compound; symmetry; system; functional; calculated band gap [eV]; experiment
InSbSeTe2; R-3m; sheet, thickness of 2 layers; HSEsol; 0.84; -
Ag4In5; -; (100) film, around 10 Å in thickness; TM; 0.00; -
K4SnPbSe2Te2; Pm; -; GW (G0W0@PBEsol); 1.78; -
Pt7Cu4; P-1; (010) surface plane, 4.6 Å thick layer; r2SCAN+SOC; 0.00; -
Ag2GeS3; Imm2; -; HSE06; 0.92; Ag2GeS3 (Cmc21): optical gap = 2.04 eV (extrapolated as for an indirect gap, at an unstated temperature, by diffuse reflectance, on a polycrystalline sample)
Ta5Co; Cmmm; -; HSE12; 0.00; -
Cr3N2; -; (0001) film, thickness of about 7 Å, with substitution of the outermost N by C; TM; 0.00; -
BaMgAsH; P3m1; (11-20) surface plane, 6.8 Å thick layer; r2SCAN; 1.93; -